Computed values

Experimentally, Si (Fd-3m) has a volume of 20.02 Å³/atom (300 K, diffraction). diamond cubic Si in Fd-3m was studied in Tersoff (force field), where its atomic volume equals 20 Å^3/atom. As measured, TiSi (Pnma) has a formation enthalpy of -159 kJ/mol, or -0.824 eV/atom. Within LDA, titanium monosilicide in #221 is found to have an E_form of -0.4 eV per atom. Within PBE, TiOHCl in Pmm2 is found to have a density of states within about 0.2 eV of the Fermi energy of 0.384 states/eV per atom, a Fermi velocity averaged over the Fermi surface of 2.362 10⁵ m/s, a spin polarization near EF of -3.63 % and a largest single-site spin moment (m_max) of 0.717 μ_B. Within revPBE+D3, ordered AlP0.25Sb0.75 in #25 is found to have a harmonic average of the effective mass of holes over crystal directions of 0.336 m₀. Within PBE, HfTiSi4 in F222 is found to have a ρ of 6.148 g/cm³, a mean nearest-neighbor separation of 2.597 Å, an a of 4.935 Å, a b lattice parameter of 8.451 Å, a c lattice constant of 8.773 Å and a mean Hf-site bond distance (CN = 10) of 2.755 Å. In5BP6 in #8 was studied in r²SCAN, where its average electron effective mass equals 0.10 m₀. CrFeI4 in #8 was studied in LDA, where its calculated VBM–CBM gap equals 0.0 eV. ordered Sn0.25Si0.75C in #38 (uniaxial strain ε = -1.6% along [100]) was studied in PBEsol, where its harmonic average of the effective mass of holes over crystal directions equals 0.462 m₀, its E_strain equals 3.618 meV atom⁻¹ and its uniaxial tensile stress (negative in compression) equals -6.213 GPa.